Simulation summary

| compound | symmetry | case | theory | remark | result | experimental value |
|---|---|---|---|---|---|---|
| monoclinic Li₂Ti₇V₂O₁₉ | C2/m, no. 12 | - | PBE+U | - | volume 11.9 Å³ per atom | - |
| tetragonal RhIrAl₂ | P4/mmm, no. 123 | in the RhCoAl₂ lattice | PBEsol | - | density of states within about 0.2 eV of the Fermi level 0.240 states/eV per atom; mean Fermi velocity 4.738 10⁵ m/s | - |
| rutile TiO2 | P42/mnm | -1% biaxial strain in the (001) plane | GW (G0W0@PBE) | - | calculated band gap 3.15 eV | unstrained TiO2 (rutile, P42/mnm): band gap = 2.9 eV (indirect) |
| CsCl-type GdRh | - | under 4 GPa pressure | PBE | - | volume 20.0 Å³ per atom | GdRh (Pm-3m) at ambient pressure: volume = 20.27 Å³/atom (diffraction) |
| orthorhombic HfTi₂O₆ | C222, no. 21 | in the GeTi₂O₆ lattice | PBEsol | - | calculated band gap 4.05 eV | - |
| OsTcO6 | P4/mmm | +1.5% uniaxial strain along [001] | PBEsol | - | lattice constant a 5.270 Å; lattice constant c 3.782 Å; density 6.072 g/cm³; mean distance to the nearest neighbour 1.870 Å; shortest distance from Tc to its first shell of neighbours 1.865 Å; longest distance from Tc to its first shell of neighbours 1.891 Å | - |
| PbSe | - | sheet | PBE | - | lattice constant a 4.403 Å; mean distance to the nearest neighbour 2.820 Å; height between the outermost atoms 2.875 Å; shortest distance from Se to its first shell of neighbours 2.820 Å; longest distance from Se to its first shell of neighbours 3.114 Å | - |
| trigonal In₃GaAl₂P₆ | P3m1, no. 156 | - | LDA | - | formation energy -0.36 eV per atom | - |
| TeSO6 | R-3 | at 1.5 GPa | GW (G0W0@PBEsol) | - | calculated band gap 2.80 eV | - |
| monoclinic Cd₅Hg₃Te₈ | Pm, no. 6 | Pm-ordered, unlike-pair fraction 54% | LDA | - | formation energy -0.27 eV per atom | - |
| orthorhombic In₃GaAsBi₃ | Pmm2, no. 25 | in the In₃GaAsSb₃ lattice | LDA | doubtful | density of states within about 0.2 eV of the Fermi level 0.105 states/eV per atom | - |
| trigonal RuNi | P3̄m1, no. 164 | - | r²SCAN | doubtful: it includes the strain energy of another functional's geometry | formation energy 0.14 eV per atom | - |